Computed values

zinc-blende cadmium sulfide, +3% shear deformation between [110] and [001] by r2SCAN -> mean nearest-neighbour distance 2.544 Å, minimum first-shell distance around Cd 2.544 Å, first-shell Cd bond distance (max.) 2.552 Å
Sr2RuGa [R3m], +1.5% biaxial strain in the (0001) plane by PBEsol (remark: without LO-TO splitting) -> highest phonon wavenumber at q = 0 (without LO–TO splitting) 229 1/cm
monoclinic B<sub>2</sub>Ga<sub>2</sub>NbTa<sub>3</sub> [Cm] by r2SCAN -> average volume per atom 14.9 Å3/atom
hexagonal silica (SiO<sub>2</sub>) [P6<sub>3</sub>22], +1.6% strain applied along the [0001] axis by r2SCAN (remark: without LO-TO splitting) -> highest phonon wavenumber at q = 0 (without LO–TO splitting) 1232 1/cm [experiment: unstrained SiO2 (rutile (stishovite), P42/mnm): highest zone-centre phonon = 967 cm⁻¹ (Raman scattering)]
rhombohedral AuBCa<sub>2</sub> [R3m] by HISS+SOC -> calculated E<sub>gap</sub> 0.00 eV
trigonal OSn<sub>2</sub>Ti<sub>6</sub> [P-3m1] by r2SCAN -> lattice constant a 5.914 Å, c 4.765 Å, volumetric mass density 6.219 g/cm3, mean nearest-neighbour distance 2.281 Å
trigonal AlCNSi [P3m1] by SCAN -> calculated smallest direct gap 4.831 eV
triclinic As<sub>2</sub>Cl<sub>2</sub>Hg<sub>3</sub> [P-1] by r²SCAN+D3(BJ)-ATM+SOC -> electron effective mass 0.29 m_0
La2AgGa3 [P3m1], at 1.5 GPa by HSE06 -> N(E) within ~0.2 eV of E<sub>F</sub> 0.153 states/eV per atom
NbPt [Pmma], +0.8% uniaxial strain along [001] by HSE06 -> average volume per atom 16.1 Å3/atom
tetragonal K<sub>2</sub>S<sub>4</sub>SiZn [I-4] by PBEsol -> lowest zone-centre optic mode frequency (negative when imaginary) 66.31 1/cm, average electronic part of the relative permittivity 4.515, long-wavelength index of refraction (isotropic average) 2.125, optical birefringence (extraordinary minus ordinary) -0.082
tetragonal Rh<sub>2</sub>TaTi<sub>5</sub> [P-4m2] by r²SCAN+SOC (remark: doubtful: it includes the strain energy of another functional's geometry) -> formation enthalpy -0.43 eV/atom
BaCu2 [P6/mmm] by HSE06 -> c<sub>13</sub> 23.68 GPa, c<sub>33</sub> 47.24 GPa, c<sub>44</sub> 20.34 GPa, Poisson's ratio ν<sub>H</sub> in the Hill approximation 0.279, longitudinal acoustic velocity (polycrystalline average) 3.219 km s⁻¹, shear sound speed (polycrystalline) 1.783 km s⁻¹
trigonal HgMg<sub>5</sub>S<sub>3</sub>Se<sub>3</sub> [P3m1] by PBE0 -> calculated E<sub>gap</sub> 2.98 eV
tetragonal Ba<sub>3</sub>O<sub>4</sub>Pt [I4/mmm], +0.5% biaxial strain parallel to (001) by PBEsol -> elastic strain energy 0.872 meV/atom, mean biaxial stress (tension positive) 1.569 GPa
Zr3TiS8 [R-3m], at 4 GPa by PET-OMAD-S+D3(BJ) (machine-learned potential) -> average volume per atom 18.7 Å3/atom
orthorhombic MoTi<sub>3</sub> [Immm] by r²SCAN+SOC -> average volume per atom 16.6 Å3/atom
CaAg2In [Fm-3m], at 6 GPa by r2SCAN -> N(E) within ~0.2 eV of E<sub>F</sub> 0.399 states/eV per atom, Fermi-surface average of v<sub>F</sub> 8.295 10⁵ m/s
monoclinic F<sub>2</sub>Li<sub>2</sub>O<sub>6</sub>SeTe [Cm] by r²SCAN+D3(BJ) -> average volume per atom 13.9 Å3/atom
Ti4AlSiN2 [P-6m2] by PBEsol -> N(E) within ~0.2 eV of E<sub>F</sub> 0.450 states/eV per atom, G<sub>Hill</sub> 121.3 GPa, isotropic Young's modulus in the Voigt–Reuss–Hill (VRH) scheme 296.7 GPa, c<sub>11</sub> 314.5 GPa, c<sub>12</sub> 93.99 GPa, c<sub>13</sub> 116.0 GPa
Nb3CrC4 [Pm-3m] by HISS -> calculated E<sub>gap</sub> 0.00 eV
PS [C2/c], at 2 GPa by LDA -> calculated E<sub>gap</sub> 1.16 eV
tetragonal Au<sub>3</sub>Ti<sub>2</sub> [P4/nmm] by MACE-MPA-0 (machine-learned potential) -> B<sub>0</sub> 160 GPa
W2SnP [P4mm] by HSE06 (remark: without LO-TO splitting) -> highest phonon wavenumber at q = 0 (without LO–TO splitting) 350 1/cm